DFT results

Formula; Space group; Method; Volume [Å³/atom]; measured
Au2IrMg3; P4/mmm, No. 123; GGA-PBEsol; 16.3; -
BaAg2F12; P-4m2; vdW-DF-cx; 15.7; -
Cr2NbS6; C2/m, No. 12; r2SCAN+rVV10; 18.4; -
Zr2HfSe4; P1, No. 1; PET-MAD-S 1.6 (machine-learned potential); 22.6; -
MnYLaKO5; Imm2, No. 44; HSE; 14.3; -
alpha-RbN3; I4/mcm; GGA-PBEsol; 18.3; -
Zr4Co3RuSi4; P-1; r2SCAN+rVV10; 14.9; -
RuCo5Ge2Si; Amm2, No. 38; HISS; 12.9; -
Ga2Ru4Sc3Hf3; I4/mmm, No. 139; PET-OMAD-S (machine-learned potential); 16.8; -
SrO3; Aea2; MACE-MPA-0 (machine-learned potential); 14.8; -
Ag3PSe4; P-43m, No. 215; GGA-PBEsol; 24.3; -
In4Ag8Y3Ce; Pm-3m, No. 221; GGA-PBEsol; 20.6; -
AuSr2N; R3m, No. 160; PET-OMat-S (machine-learned potential); 24.8; AuSr2N (Cmcm): volume 23.61 Å³/atom (diffraction)
D019 Co3Mo; -; MACE-MPA-0 (machine-learned potential); 11.6; volume 11.69 Å³/atom (diffraction)
Cs4Li3AgTi2Te8; C2; GGA-PBEsol; 35.2; -
Y2Lu2As2SbBi; P2/m; PET-OMat-S (machine-learned potential); 26.9; -
PbGe3Se3Te; Cm, No. 8; r²SCAN; 26.2; -
Pd7Cu4Ga; P-3m1; PET-OMAD-S (machine-learned potential); 13.5; -
BiAg2BaAs; P4/nmm, No. 129; r²SCAN; 26.3; -
ZnCd2S2Te; Cm, No. 8; HSE; 26.3; -
TiRhCu4; F-43m; PET-OMat-S (machine-learned potential); 12.9; -
CuNb2Ti; P4mm, No. 99; r²SCAN; 16.2; -
PbSi4; Imm2, No. 44; r²SCAN; 23.4; -
Pd4Ni2Ge3; Amm2, No. 38; SOGGA; 13.6; -